Computed values

compound  space group  case  theory  remark  result  expt.
tetragonal W6PtPd intermetallic  P4/mmm  -  r²SCAN  -  D(E) averaged from about 0.2 eV below to about 0.2 eV above E_F 0.713 states/eV per atom  -
Al2AsSb  P4/mmm  -  GGA-PBEsol  doubtful  mean Fermi speed 6.322 10⁵ m/s  -
tetragonal Zn3Ba2As2O2  I4/mmm  +3% equibiaxial strain in (100)  GGA-PBEsol  -  mean in-plane stress σ_∥ (positive = tensile) 3.222 GPa  -
hexagonal NaLaCu10 intermetallic  P6/mmm  -  PET-OMat-S (machine-learned potential)  -  volume 15.2 Å3/atom  -
rhombohedral ordered Zn0.5Hg0.5Se0.5Te0.5  R3m  -  GGA-PBEsol  -  unit cell dimension a 4.291 Å; lattice parameter c 21.34 Å; crystal density 6.920 g cm⁻³; average nearest-neighbor distance ⟨d_NN⟩ 2.593 Å; smallest first-neighbour distance of zinc 2.560 Å; largest Zn–ligand distance in the first coordination shell 2.626 Å  -
Ti2LiO4 spinel  -  +1.5% equibiaxial strain in (001)  MACE-MPA-0 (machine-learned potential)  -  volume 10.9 Å3/atom  unstrained Ti2LiO4 (Fd-3m): volume = 10.55 Å³/atom (diffraction)
delta-AuSn  P63/mmc  -2% uniaxial strain along [11-20]  LAK  doubtful  strain-induced change in total energy 0.836 meV atom⁻¹  -
trigonal tantalum tungsten vanadium phosphide (Ta2WVP4)  P3m1  -  r²SCAN  -  D(E) averaged from about 0.2 eV below to about 0.2 eV above E_F 0.307 states/eV per atom  -
orthorhombic AlB3N4  Imm2  3 GPa  rev-vdW-DF2  -  unit cell dimension a 2.641 Å; cell parameter along the b axis 11.91 Å; lattice parameter c 4.715 Å; crystal density 2.586 g cm⁻³; average nearest-neighbor distance ⟨d_NN⟩ 1.501 Å  -
cubic strontium titanium trioxide  -  -  B3LYP  -  theoretical min. direct gap 4.038 eV  smallest direct gap = 3.75 eV (cubic perovskite, Γ-Γ)
matlockite PbFCl  -  -  GW (G₀W₀@PBE)  -  theoretical energy band gap 4.78 eV  band gap = 5.2 eV (single crystal, reflection spectroscopy)
monoclinic strontium manganese fluoride (SrMn2F10)  Pc  -  PBE+U  -  formation energy from the elements -2.89 eV atom⁻¹  -
LiCaAlF6  P-31c  -  SevenNet-0 (machine-learned potential)  -  formation energy from the elements -3.56 eV atom⁻¹  -
Mo4Se5Te3  Pm  -  PBE+D3(BJ)  -  formation energy from the elements -0.51 eV atom⁻¹  -
ScAlN2  P3m1  -1.5% biaxial strain in the (0001) plane  GGA-PBE  -  ε_s 11.5  -
hcp metallic silver  P63/mmc  initial structure: hcp  PET-OMAD-S (machine-learned potential)  -  modulus of rigidity (Hill average) 40.87 GPa; VRH Young's modulus 109.6 GPa; energy relative to the face-centred cubic (fcc) structure 6.94 meV atom⁻¹; Voigt-Reuss-Hill Poisson ratio ν_VRH 0.341; isotropic aggregate V_P 3.965 km/s; polycrystalline transverse sound velocity 1.948 km/s  Ag (Fm-3m): shear modulus = 30.3 GPa (293 K, isotropic aggregate), Young's modulus = 75 GPa (annealed), Poisson's ratio = 0.37 (polycrystal, 295 K), longitudinal speed of sound = 3704 m/s (isotropic, derived from tabulated elastic moduli), transverse speed of sound = 1590 m/s (from measured elastic properties)
In2AlAs3  Pm  -2.4% uniaxial strain along [100]  MS2  -  theoretical energy band gap 0.67 eV  -
B1 chromium(III) nitride  -  -  GGA-PBEsol  not the ground state  volume 8.3 Å3/atom  volume = 8.92 Å³/atom (diffraction)
cubic La4Rh3 intermetallic  I-43d  -  r²SCAN  -  unit cell dimension a 8.986 Å; crystal density 7.912 g cm⁻³; average nearest-neighbor distance ⟨d_NN⟩ 2.845 Å; smallest first-neighbour distance of lanthanum 2.845 Å; largest La–ligand distance in the first coordination shell 2.845 Å  a = 8.922 Å (anti-Th3P4 type, 41.5 to 42.5 at% Rh, X-ray diffraction)
cubic potassium fluoride (KF)  Fm-3m  2.5 GPa  rSCAN  -  theoretical min. direct gap 7.167 eV  KF (Fm-3m) at ambient pressure: optical gap = 9.8 eV (lowest absorption peak)
orthorhombic tungsten molybdenum oxide (W2MoO9)  Cmmm  -  PET-OMat-S (machine-learned potential)  -  B_0 164 GPa  -
half-Heusler SnPdTi  -  -  GGA-PBEsol  -  lowest optical-branch frequency at the BZ center (negative for an imaginary mode) 193.5 cm-1; Δn (n_e − n_o) 0.000  -
trigonal gallium aluminum nitride (Ga5AlN6)  P3m1  -  HSE06@PBE  -  theoretical min. direct gap 3.034 eV  -
trigonal ordered Ge0.25Si0.75  P3m1  -  GGA-PBEsol  -  volume 20.8 Å3/atom  -
InCu7O4  C2/m  +2.25% biaxial strain in the (001) plane  r²SCAN  -  volume 14.2 Å3/atom  -
trigonal hafnium tin selenide (HfSnSe4)  P-3m1  -  r²SCAN+rVV10  -  modulus of rigidity (Hill average) 20.99 GPa; VRH Young's modulus 52.07 GPa; c11 118.7 GPa; c12 28.97 GPa; c13 11.03 GPa  -
L12 Ni3Fe  Pm-3m  -  MACE-MPA-0 (machine-learned potential)  -  B_0 212 GPa  -
δ-titanium(III) nitride  -  -  optB86b-vdW  -  D(E) averaged from about 0.2 eV below to about 0.2 eV above E_F 0.420 states/eV per atom; mean Fermi speed 7.055 10⁵ m/s  -
CsGeI2Br  Pmmm  -  r²SCAN  without LO-TO splitting  maximum zone-center phonon frequency (no LO-TO splitting) 136 cm-1  -
rhombohedral ordered Ge0.75Si0.25  R3m  -  r²SCAN  -  volume 22.2 Å3/atom  -
orthorhombic AsTaTe4  Cmmm  0.5 GPa  MACE-MPA-0 (machine-learned potential)  -  volume 30.1 Å3/atom  -
rhombohedral magnesium zinc oxide (MgZn6O7)  R3m  +2% equibiaxial strain in (0001)  GGA-PBEsol  -  volume 12.1 Å3/atom  -